{"formula": "tetragonal YAg4Zn2", "sg": "#139", "xc": "DFT-LDA", "near-Fermi-level density of states (DOS, window half-width ≈ 0.4 eV) [states/eV per atom]": 0.412}
{"formula": "rhombohedral MgAcGeBr", "sg": "#166", "xc": "r2SCAN+D3(BJ)", "ΔEf [eV atom⁻¹]": -1.3}
{"formula": "cubic NbVMn2", "sg": "#225", "case": "at the lattice parameters of NbVMo2", "xc": "GGA-PBEsol", "remark": "doubtful", "net magnetization [Bohr magnetons per atom]": 0.2}
{"formula": "rhombohedral ordered Mg0.25Cd0.75S", "sg": "#160", "case": "-4.5% isotropic strain within the (10-10) plane", "xc": "mBEEF", "strain energy Es [meV per atom]": 29.38, "average in-plane normal stress (+ tensile, − compressive) [GPa]": -3.962}
{"formula": "cubic LiAg", "sg": "#227", "experimental value": "LiAg (Pm-3m): volume 15.90 Å³/atom (diffraction)", "xc": "r2SCAN meta-GGA", "average volume per atom [A^3/atom]": 16}
{"formula": "tetragonal KMgSb", "sg": "#129", "experimental value": "volume 31.65 Å³/atom (diffraction)", "xc": "DFT-LDA", "average volume per atom [A^3/atom]": 30}
{"formula": "SrCa2LiN", "sg": "P4/mmm", "xc": "r2SCAN meta-GGA", "average volume per atom [A^3/atom]": 27}
{"formula": "orthorhombic TiWCoCu", "sg": "#47", "case": "+1% [001] uniaxial strain", "xc": "GGA-PBEsol", "theoretical energy band gap [eV]": 0.0}
{"formula": "orthorhombic LuAlO3", "sg": "#74", "xc": "GGA-PBEsol", "softest optical mode frequency at q = 0 (negative if unstable) [1/cm]": 75.81}
{"formula": "orthorhombic BaSrBiInS5", "sg": "#36", "xc": "PET-OMat-S+D3(BJ) (machine-learned potential)", "ΔEf [eV atom⁻¹]": -1.4}
{"formula": "trigonal Ge2Sn3S7Se3", "sg": "#156", "case": "at the lattice parameters of Ti2Sn3S7Se3", "xc": "rVV10", "mean NN distance [Å]": 2.595, "⟨dNN⟩ (Ge site, 6-fold coordination) [Å]": 2.573}
{"formula": "triclinic Sc2Si4O11", "sg": "#2", "xc": "HSE06+D3(BJ)", "softest optical mode frequency at q = 0 (negative if unstable) [1/cm]": -137.6}
{"formula": "cubic AlVO4", "sg": "#216", "case": "+2% isotropic strain within the (001) plane", "xc": "MS2", "strain energy Es [meV per atom]": 3.730, "average in-plane normal stress (+ tensile, − compressive) [GPa]": 1.445}
{"formula": "tetragonal AgRu7", "sg": "#123", "case": "at the lattice parameters of AgCu7", "xc": "r2SCAN+SOC", "near-Fermi-level density of states (DOS, window half-width ≈ 0.2 eV) [states/eV per atom]": 0.812}
{"formula": "tetragonal CaCu2Zn2", "sg": "#139", "xc": "GGA-PBEsol", "average volume per atom [A^3/atom]": 17}
{"formula": "MnPt8", "sg": "I4/mmm", "case": "+4.5% shear strain between [100] and [001]", "xc": "vdW-DF-cx", "near-Fermi-level density of states (DOS, window half-width ≈ 0.2 eV) [states/eV per atom]": 1.222, "spin polarisation near the Fermi level [%]": 25.23, "largest local spin magnetic moment μ_spin [μ_B]": 3.733}
{"formula": "La2CCl2", "sg": "P-3m1", "xc": "r2SCAN+D3(BJ)", "remark": "without LO-TO splitting", "maximum zone-center phonon frequency (no LO-TO splitting) [1/cm]": 450}
{"formula": "tetragonal CaIr2SiGe", "sg": "#107", "case": "-1% isotropic strain within the (100) plane", "xc": "WC", "near-Fermi-level density of states (DOS, window half-width ≈ 0.2 eV) [states/eV per atom]": 0.275}
{"formula": "hexagonal HfB2", "experimental value": "resistivity 10 μΩ cm", "xc": "GGA-PBEsol", "remark": "doubtful: two programs disagree under PBEsol", "c-axis ρe-ph at 300 K [uOhm cm]": 5.509}
{"formula": "trigonal Cs2Mg2Si2O7", "sg": "#162", "xc": "TM", "remark": "doubtful", "harmonic mean of the directional hole effective masses [m₀]": 1.093}
{"formula": "rhombohedral Mg2Zn3S2Se3", "sg": "#160", "xc": "PET-OMAD-S (machine-learned potential)", "softest optical mode frequency at q = 0 (negative if unstable) [1/cm]": 34.86}
{"formula": "rhombohedral Sc2In2AlN5", "sg": "#166", "xc": "GGA-PBEsol", "θD from the mean sound velocity [K]": 648.8}
{"formula": "chalcopyrite MgGeAs2", "xc": "r2SCAN meta-GGA", "ΔEf [eV atom⁻¹]": -0.4}
{"formula": "orthorhombic NbTi2MoB4", "sg": "#38", "xc": "PET-MAD-S 1.6 (machine-learned potential)", "ΔEf [eV atom⁻¹]": -0.9}